First-principles data

[DFT-r2SCAN] fcc In: volume = 26.3 Å³ per atom; vs measured: In (I4/mmm): volume = 26.14 Å³/atom (diffraction)
[DFT-r2SCAN] ZrMo3C2N2 [#164]: volume = 11.0 Å³ per atom
[DFT (LDA)] ZrMoTe4 [P-6m2]: volume = 26.0 Å³ per atom
[GFN1-xTB (tight binding)] ordered Al0.75In0.25P [#215], +1% biaxial strain in the (001) plane: volume = 22.8 Å³ per atom
[PET-MAD-S 1.6 (machine-learned potential)] Zr2TiPtSi4 [#6]: volume = 16.8 Å³ per atom
[DFT (LDA)] α-Ti [P63/mmc], +0.5% uniaxial strain along [1-100]: volume = 16.2 Å³ per atom; vs measured: unstrained Ti (P63/mmc): volume = 17.66 Å³/atom (diffraction)
[PET-OMAD-S (machine-learned potential)] PtRh2Al3 [#65]: volume = 13.5 Å³ per atom
[revPBE] ZrO2 [#137]: volume = 11.7 Å³ per atom; vs measured: volume = 11.13 Å³/atom (diffraction)
[DFT (LDA)] SrCaHf2O6 [#123]: volume = 13.3 Å³ per atom
[DFT-PBEsol] HfZr [P-6m2]: volume = 22.0 Å³ per atom
[PBE+D3] stannite-type Cu2ZnGeTe4: volume = 27.4 Å³ per atom
[DFT-r2SCAN] Ta2Al3C4 [#194], at 7.5 GPa: volume = 10.8 Å³ per atom